Calculated properties

When B2 TiCo in Pm-3m (+3% biaxial strain in the (110) plane) is calculated with HSE06 (remark: doubtful), the density of states within about 0.2 eV of the Fermi level is 0.307 states/eV per atom, the spin polarisation near the Fermi level is 56.37 % and the largest spin moment on one atom is 1.745 μB. We ran r2SCAN on Pb₄Cd₂Se₅Te in P3̄m1 and found that its formation energy is -0.63 eV/atom. When YAgSi in P6̄2m is calculated with HSE06, the formation energy is -0.68 eV/atom. We ran rSCAN on Hf₂PdIn in P4/mmm and found that its formation energy is -0.41 eV/atom. We ran r2SCAN on SiO₂ in Pna2₁ and found that its lowest optical phonon at the zone centre (negative if imaginary) is 101.2 cm⁻¹, its mean lattice thermal conductivity at 300 K is 7.890 W/(m K) and its mean lattice thermal conductivity at 300 K with a single isotope of each element is 7.903 W/(m K). Experiment gives SiO2 (amorphous, fused silica) a thermal conductivity of 1.34 W/(m K) (298 K). When zincblende MgTe (-1.2% uniaxial deformation along [001]) is calculated with PBEsol, the volume is 33.3 Å³/atom. When unstrained MgTe (P63mc) is measured, the volume is 32.42 Å³/atom (diffraction). We ran optB88-vdW on Cd₃ZnIn₂ in P4/mmm and found that its density of states within about 0.2 eV of the Fermi level is 0.395 states/eV per atom. We ran r2SCAN+rVV10+SOC on Rh₃Pt₆Zn₂Cd in C2/m and found that its volume is 14.6 Å³/atom.